Computed values

tetragonal Cs4RbAuO2Te [P4/mmm] | SevenNet-0 (machine-learned potential) | volume: 39.5 Å³ per atom
cubic TiMnPtTl [F-43m] | PET-OMat-S (machine-learned potential) | volume: 17.0 Å³ per atom
GeBiSbSe4 [Cm] | rev-vdW-DF2 | volume: 26.7 Å³ per atom
orthorhombic TaNi3 [Pmmn] | PET-OMAD-S (machine-learned potential) | volume: 11.9 Å³ per atom; vs measured: volume = 12.22 Å³/atom (diffraction)
ilmenite CdTiO3 [R-3], at 4 GPa | PBEsol | volume: 11.5 Å³ per atom; vs measured: CdTiO3 (R-3) at ambient pressure: volume = 11.85 Å³/atom (diffraction)
Ir21B6Sn2 [Fm-3m], at 10 GPa | r2SCAN | volume: 12.7 Å³ per atom
tetragonal Ag3TlGa2Se6 [I-4] | r2SCAN | volume: 26.3 Å³ per atom
tetragonal Cu2MgCl4 [I-42m] | MACE-MPA-0 (machine-learned potential) | volume: 24.2 Å³ per atom
trigonal ordered SnS1.5Te0.5 [P3m1] | r²SCAN+D3(BJ) | volume: 25.2 Å³ per atom
orthorhombic Bi2GeO5 [Cmc2_1], -1% biaxial strain in the (100) plane | PBEsol | volume: 14.2 Å³ per atom; vs measured: unstrained Bi2GeO5 (Cmc21): volume = 14.46 Å³/atom (diffraction)
orthorhombic TiW2Al6 [C222], at 12 GPa | SOGGA | volume: 14.4 Å³ per atom
orthorhombic NbRuMo4 [Cmmm] | PBEsol | volume: 15.4 Å³ per atom
tetragonal TiSi [P4/mmm] | SCAN | volume: 14.4 Å³ per atom
monoclinic Au5Bi [P2/m] | r2SCAN | volume: 19.5 Å³ per atom
CoPd5Si3 [I-4m2] | HISS | volume: 14.4 Å³ per atom
tetragonal ordered AlP0.5Sb0.5 [I-42d], -0.8% uniaxial strain along [100] | PET-OMat-S (machine-learned potential) | volume: 24.9 Å³ per atom
orthorhombic Nb2MoO8 [Cmm2] | HSE06 | volume: 13.8 Å³ per atom
HNiSe2 [Pmn21] | rev-vdW-DF2 | volume: 16.9 Å³ per atom
tetragonal CrNi4 [I4/m] | PBEsol | volume: 10.4 Å³ per atom
Pb6S2SeTe3 [Pmmm] | PET-OMAD-S (machine-learned potential) | volume: 30.3 Å³ per atom
CaMg2S3 [C2/m] | HSE12 | volume: 19.3 Å³ per atom
trigonal ZrSnSe2Te2 [P-3m1], +3% biaxial strain in the (0001) plane | r²SCAN+D3(BJ) | volume: 30.4 Å³ per atom
monoclinic YSc2InN4 [P2/m] | r2SCAN | volume: 12.6 Å³ per atom
W3NbAl2N2 [P3m1] | MS1 | volume: 13.0 Å³ per atom
rhombohedral Nb2Co3Ir [R-3m] | MS-B86bl | volume: 13.2 Å³ per atom
Cr3Te4 [C2/m] | PBEsol | volume: 23.0 Å³ per atom
hexagonal BaNbAs2 [P6_3/mmc] | r2SCAN | volume: 24.5 Å³ per atom
tetragonal Al3Mo2Cu [P4/mmm], -1% biaxial strain in the (001) plane | r²SCAN+D3(BJ)-ATM | volume: 14.5 Å³ per atom
tetragonal K2O8IBr [I-4m2] | r2SCAN | volume: 17.7 Å³ per atom
Hg4SSe3 [Pmm2] | Stillinger-Weber (force field) | volume: 27.3 Å³ per atom
C6H3Cl3 [C2/c], at 4 GPa | r²SCAN+D3(BJ) | volume: 11.8 Å³ per atom
NpP [P63/mmc] | r2SCAN (remark: doubtful: it relaxed to a cell whose proportions differ from the given one's by over 8%) | volume: 24.9 Å³ per atom